Simulation summary

α-Sr2VO4 (space group I4/mmm) was studied in HSE06 hybrid DFT, where its calculated band gap equals 0.53 eV. Measurements on Sr2VO4 (I4/mmm) find a band gap of 0.2 eV (film, optical conductivity). Within r²SCAN+rVV10, (NH4)2RuCl6 (space group #139) is found to have a calculated band gap of 0.31 eV. CsGaO2 (space group #64) was studied in HSE06 hybrid DFT, where its calculated band gap equals 4.76 eV. BaCaAl4O8 (space group #44) was studied in r2SCAN meta-GGA, where its calculated band gap equals 5.35 eV.